rhombohedral Tl2MnSnCl6 (R-3, rhombohedral), (11-20) slab, 11.1 Å thick by r2SCAN meta-GGA (remark: not the ground state) -> nearest-neighbor distance averaged over all atoms 2.627 Å, extent of the slab's atomic coordinates along the surface normal 10.30 Å, shortest interatomic distance 2.369 Å
hexagonal Mg3Ga (P-6m2, hexagonal), (11-20) slab, 4.8 Å thick by r2SCAN meta-GGA -> nearest-neighbor distance averaged over all atoms 2.851 Å, extent of the slab's atomic coordinates along the surface normal 3.107 Å, shortest interatomic distance 2.757 Å
B19 TiPt (Pmma, orthorhombic) by r2SCAN meta-GGA -> volume per atom 15.4 Å3/atom [lab value: TiPt (Pm-3m): volume 16.26 Å³/atom (diffraction)]
monoclinic HfPt4S4Se6 (Cm, monoclinic), atomically thin sheet, 2 ML by rVV10 -> energy of cleavage 0.44 J m⁻²